Computed values

| formula | space group | case | functional | remark | result | measured |
|---|---|---|---|---|---|---|
| Co$_{3}$Al$_{2}$Si$_{3}$O$_{12}$ | Ia$\bar{3}$d, no. 230 | - | PBE0 | - | heat of formation -2.55 eV/atom | - |
| antifluorite dipotassium sulfide | - | cell and ions relaxed in r2SCAN+rVV10 | CAM-B3LYP | - | calculated band gap 6.04 eV | - |
| orthorhombic heptachromium tricarbide | - | - | PBE0 | - | cell volume per atom 10.9 Å3/atom | volume = 9.63 Å³/atom (diffraction) |
| MnPS3 | C2/m | - | HSE06 | in its own antiferromagnetic order | magnetic moment per atom 0.00 μ_B/atom | - |
| indium monoiodide (InI) | Cmcm, no. 63 | cell and ions relaxed in r2SCAN+rVV10 | G0W0 from r²SCAN | - | calculated band gap 1.92 eV | - |
| ZnAs2 | P21/c | on the r2SCAN structure | CAM-B3LYP | - | calculated band gap 3.29 eV | band gap = 1.05 eV (monoclinic, exciton optical spectroscopy) |
| CsGdCdSe$_{3}$ | Cmcm, no. 63 | - | optB86b-vdW | - | spin magnetic moment μ$_{S}$ on the gadolinium atom 6.89 μB | - |
| Pb4FeSb6S14 | P21/c | - | r²SCAN+D4 | in its own antiferromagnetic order | magnetic moment per atom 0.00 μ_B/atom | - |
| perovskite barium zirconium trisulfide | - | at the r2SCAN+D4 geometry | r²SCAN | - | optical permittivity ε$_{opt}$ 8.25 | - |
| sodium sulphite (Na$_{2}$SO$_{3}$) | P$\bar{3}$, no. 147 | - | vdW-DF3-opt2 | - | heat of formation -1.79 eV/atom | formation enthalpy = -260.6 kcal/mol (hexagonal) |
| NaCeP$_{2}$Se$_{6}$ | P2$_{1}$/c, no. 14 | - | revTPSS | - | heat of formation -0.80 eV/atom | - |
| potassium tetrasilicate (K$_{2}$Si$_{4}$O$_{9}$) | P6$_{3}$/m, no. 176 | - | PBE0 | - | heat of formation -2.74 eV/atom | K2Si4O9 (P-1): formation enthalpy = -4310 kJ/mol (298 K, thermochemical tables) |
| tetragonal thallium monoselenide | - | - | LDA | - | cell volume per atom 26.2 Å3/atom | volume = 28.02 Å³/atom (diffraction) |
| LuCo$_{3}$B$_{2}$ | P6/mmm, no. 191 | - | rev-vdW-DF2 | - | magnetic moment per atom 0.00 μ_B/atom | - |
| rutile osmium(IV) oxide | - | - | r²SCAN+D4 | - | a-axis lattice constant 4.458 Å; unit-cell edge length c 3.191 Å | a = 4.51, c = 3.19 Å (tetragonal) |
| cyanospinel zinc potassium cyanide | - | - | rev-vdW-DF2 | - | modulus of elasticity in shear (isotropic) 3.84 GPa; E (polycrystalline average) 10.8 GPa; aggregate Poisson's ratio 0.405; elastic constant C$_{11}$ 26.1 GPa; elastic constant C$_{12}$ 15.3 GPa; elastic constant C$_{13}$ 15.3 GPa | - |